Computed values

ZnCl2 [R-3m] / PET-OMAD-S+D3(BJ) (machine-learned potential) / volume: 19.9 Å³ per atom [experiment: ZnCl2 (P21/c): volume = 25.33 Å³/atom (diffraction)]
Ge5Si7 [P3m1] / Tersoff (force field) / bulk modulus: 88 GPa
silver iron oxide [Cmcm], +3% uniaxial strain along [100], other dimensions held / HSE03 / largest spin moment on one atom: 4.067 μB
ordered Sn0.75Ge0.25O2 [I-42m], -2.4% biaxial strain in the (001) plane / rigid-ion Morse (force field) / volume: 10.9 Å³ per atom